crystal & space group & functional & E$_{f}$ [eV per atom] & experiment \\
\hline
YZnGaO$_{4}$ & R3m & hybrid DFT (HSE06) & -2.5 & - \\
MgAlZrN$_{3}$ & R3m & DFT (r2SCAN) & -1.5 & - \\
W$_{2}$MnB$_{6}$ & Cmcm & DFT-PBE & -0.3 & - \\
CaFe$_{2}$O$_{4}$ & Cmcm & r²SCAN+U & -2.2 & CaFe2O4 (Pnma): formation enthalpy = -1480 kJ/mol (298 K, thermochemical tables) \\
BaAu$_{4}$Ga$_{4}$ & I422 & DFT (r2SCAN) & -0.5 & - \\
Np$_{2}$In$_{5}$Sn & P4/mmm & DFT (r2SCAN) & -0.4 & - \\
CsKYTaO$_{5}$ & P4/nmm & DFT (r2SCAN) & -2.9 & - \\
Na2CuAs & Cmcm & hybrid DFT (HSE06) & -0.4 & - \\
Rb9Cr2P4H5 & C2/m & r²SCAN+rVV10 & -0.4 & - \\
SnS & Immm & DFT-PBE & -0.3 & SnS (Pnma): formation enthalpy = -100 kJ/mol (298 K) \\
CsNiFeF$_{6}$ & Imma & r²SCAN+U & -2.7 & - \\
CsMoI$_{4}$ & R3m & r²SCAN+rVV10 & -0.8 & - \\